First-principles data

Calculations on marcasite-type osmium diphosphide with r2SCAN+D3 yield a mean atomic volume of 14.6 Å³ per atom. Measurements on it find a volume of 14.64 Å³/atom (diffraction).

Calculations on chalcopyrite AgAlS2 (space group I-42d) with PBE yield an a-axis length of 5.746 Å and a cell parameter along the c axis of 10.501 Å. Measurements on it find a = 5.72, c = 10.13 Å (chalcopyrite).

Calculations on pyrochlore neodymium zirconate with rVV10 yield an a-axis length of 10.805 Å. Experiment gives it a = 10.678 Å (pyrochlore).

Calculations on hcp cobalt (space group P6_3/mmc) with LAK yield an a-axis length of 2.528 Å and a cell parameter along the c axis of 4.122 Å. Measurements on it find a = 2.507, c = 4.069 Å (α, hP2, 298 K).

With optB88-vdW, we obtain for Fe2MnGa (space group Fm-3m) a ΔEf of -0.07 eV atom⁻¹.

With PBE0, we obtain for half-Heusler yttrium platinum antimonide an a-axis length of 6.563 Å. Experimentally, it has a = 6.538 Å (MgAgAs type).

With LAK, we obtain for chalcopyrite zinc germanium arsenide (space group I-42d) an a-axis length of 5.774 Å and a cell parameter along the c axis of 11.409 Å. In experiments on it, a = 5.672, c = 11.153 Å (chalcopyrite, 298 K).

Calculations on chalcopyrite AgAlSe2 (space group I-42d) with BLYP yield an a-axis length of 6.148 Å and a cell parameter along the c axis of 11.300 Å. In experiments on AgAlSe2 (I-42d), a = 5.968 Å.

With revPBE, we obtain for Cs2Cd3Te4 (space group Ibam) a ΔEf of -0.76 eV atom⁻¹.

Calculations on Cs2Sb (space group Pnma) with rVV10 yield a ΔEf of -0.50 eV atom⁻¹.

Calculations on Ag2MoI4O14 (space group C2/c) with r²SCAN yield an a-axis length of 12.576 Å, a b of 5.692 Å, a cell parameter along the c axis of 17.514 Å and a β of 99.21 °.

Calculations on Na2MnGe2Se6 (space group I4/mcm) with MS2 yield a ΔEf of -0.66 eV atom⁻¹.

Calculations on AlB2-type chromium diboride (space group P6/mmm) with LDA yield an isotropic shear modulus of 174 GPa, a Young's modulus of a randomly oriented polycrystal of 436 GPa, a ν_iso of 0.255, an elastic constant C11 of 557 GPa, an elastic constant C12 of 184 GPa and an elastic constant C13 of 203 GPa. As measured, it has a shear modulus of 175 GPa (single crystal, 300 K, rectangular parallelepiped resonance), a Young's modulus of 540 GPa, a Poisson's ratio of 0.207 (300 K, Hill average of measured elastic constants), a C11 of 583.7 GPa (single crystal, 300 K, rectangular parallelepiped resonance), a C12 of 117.3 GPa (single crystal, 300 K, rectangular parallelepiped resonance) and a C13 of 119.7 GPa (single crystal, 300 K, rectangular parallelepiped resonance).

Calculations on Tl2SnS3 (space group C2/m) with vdW-DF2 yield a mean atomic volume of 31.4 Å³ per atom. When it is measured, the volume is 27.15 Å³/atom (diffraction).

Calculations on wurtzite aluminum nitride (space group P6_3mc) with B3LYP yield an electronic contribution to the dielectric constant of 4.05. Experimentally, it has an electronic permittivity of 4.6.

With HSE06, Reuss's bound, as under hydrostatic pressure, we obtain for hedenbergite (CaFeSi2O6) a B0 of 100 GPa. In experiments on CaFeSi2O6 (C2/c), the bulk modulus is 117 GPa (hedenbergite, single crystal, 298 K, X-ray diffraction).

Calculations on defect chalcopyrite HgIn2Te4 with LAK yield a ΔEf of -0.39 eV atom⁻¹.

Calculations on KV4O10 (space group Cmcm) with RPBE (remark: it relaxed far from the starting structure) yield a spin moment per V atom of 0.18 μ_B.

Calculations on Ba3Bi2TeO9 (space group P-3c1) (using the r²SCAN-relaxed structure) with PBEsol-1/2 yield a calculated smallest valence-to-conduction band separation at the same k-point of 3.40 eV.

With PBEsol, we obtain for C15 LaRu2 a spin moment per La atom of 0.00 μ_B and a spin moment per Ru atom of 0.00 μ_B.

With HSEsol, we obtain for rock-salt nickel(II) oxide (remark: without LO-TO splitting) a highest Γ-point phonon frequency of 404 1/cm. In experiments on NiO (Fm-3m), the highest zone-centre phonon is 399 cm⁻¹ (at room temperature, by infrared reflectivity, on a single crystal).

Calculations on Sr2PbO4-type cadmium stannate with PBE yield a mean atomic volume of 13.2 Å³ per atom. Experimentally, Cd2SnO4 (Pbam) has a volume of 12.51 Å³/atom (diffraction).

Calculations on Na2CdGe2Se6 (space group Cc) with OFR2 yield a calculated energy gap of 1.64 eV.

Calculations on body-centered cubic molybdenum with PBE yield an a-axis length of 3.161 Å. Experiment gives it a = 3.15 Å (bcc, 298 K).

With G0W0@HSE06, we obtain for SrMgSnSe4 (space group Fdd2) (using the r2SCAN-rVV10 relaxed structure) a calculated smallest valence-to-conduction band separation at the same k-point of 3.57 eV.

Calculations on CsLu7S11 (space group Cmce) with rVV10 yield a calculated smallest valence-to-conduction band separation at the same k-point of 1.93 eV.

With BLYP, we obtain for L12 ScPt3 (space group Pm-3m) a total magnetic moment per atom of 0.00 μB/atom.

With r²SCAN, we obtain for rhombohedral praseodymium aluminate (using the r2SCAN-rVV10 relaxed structure) an electronic contribution to the dielectric constant of 4.30.

Calculations on Ce3Pd3Bi4 (space group I-43d) with r2SCAN+rVV10 yield a compressional wave velocity vp of 3.27 km/s, a shear wave velocity of 1.65 km/s and a characteristic Debye temperature Θ of 188 K.

With MS2, we obtain for tetragonal pentavanadium trisilicide a spin moment per V atom of 0.00 μ_B.

With B3LYP, we obtain for hexagonal lanthana (space group P-3m1) an a-axis length of 3.952 Å and a cell parameter along the c axis of 6.264 Å. As measured, it has a = 3.937, c = 6.13 Å (hexagonal).

Calculations on Pt2B (space group P6_3/mmc) with LDA yield an a-axis length of 2.881 Å and a cell parameter along the c axis of 10.278 Å.